According to HSE06, a V<sub>Sb</sub> (q = 0) center in hexagonal Zr<sub>4</sub>AlC<sub>2</sub>Sb in #187 (32-atom host supercell, chemical potentials taken from the elemental phases) (remark: doubtful: it includes the strain energy of another functional's geometry) has a formation energy of 2.1 eV. At the r2SCAN level, a Bi<sub>Te</sub> center (site 1 of 3) in a sheet of ordered W<sub>0.5</sub>Mo<sub>0.5</sub>Se<sub>0.5</sub>Te<sub>1.5</sub> (sublattice concentration 1/18) shows a calculated widest gap near the Fermi level of 1.125 eV and a calculated gap between filled and empty levels of 0.000 eV. According to r2SCAN, the tetragonal YOs<sub>2</sub>Si<sub>2</sub>(100) surface in #139 (6.2 Å thick) has a surface energy of 2.6 J/m². According to PBEsol, a C<sub>i</sub> (q = 0) center in monoclinic Ti<sub>5</sub>Te<sub>8</sub> in #12 (26-atom simulation cell, Te-rich chemical potentials) has a formation energy of 2.0 eV. At the r2SCAN level, tetragonal U<sub>2</sub>Ru<sub>2</sub>Sn in #127 shows a lattice constant a of 7.528 Å, a lattice constant c of 3.465 Å, a density of 13.48 g/cm³, a mean distance to the nearest neighbour of 2.746 Å and a shortest distance between two atoms of 2.702 Å. Measurements on it find a = 7.482 Å (X-ray diffraction). According to optPBE-vdW, an In<sub>Ge</sub> center in tetragonal LuCo<sub>2</sub>Ge<sub>2</sub> in #139 (sublattice concentration 1/10) has a density of states within about 0.4 eV of the Fermi level of 0.693 states/eV per atom. According to r2SCAN, the rhombohedral AgCu<sub>6</sub>(11-20) surface in #148 (10.2 Å thick) has a mean distance to the nearest neighbour of 2.468 Å, a distance between the film's outermost nuclei of 9.347 Å and a shortest distance between two atoms of 2.373 Å. At the PBEsol level, the (100) surface of K2MgGeS4 in C2 (10.6 Å film) shows a calculated smallest direct gap of 2.386 eV. At the PBEsol level, rhombohedral Li<sub>2</sub>CaAg<sub>2</sub>P<sub>2</sub> in #166 shows a density of states within about 0.2 eV of the Fermi level of 0.130 states/eV per atom, a shear modulus (Hill average) of 35.90 GPa, a Young's modulus (Hill average) of 90.30 GPa, an elastic constant C11 of 145.7 GPa, an elastic constant C12 of 60.47 GPa and an elastic constant C13 of 20.26 GPa. At the HSE06 level, the (101) surface of Ti5AlSb2 in I4/mcm (11.5 Å film) shows a density of states within about 0.2 eV of the Fermi level of 0.529 states/eV per atom. At the r2SCAN level, a neutral C vacancy in Ti2CGe MAX phase in P63/mmc (32-atom cell) shows a mean outward shift of the defect site's first shell of neighbours of 0.057 Å and a largest shift of a host atom of 0.058 Å. According to r2SCAN, LiVF4 in Cmmm has a magnetic moment of 0.3 μB per atom.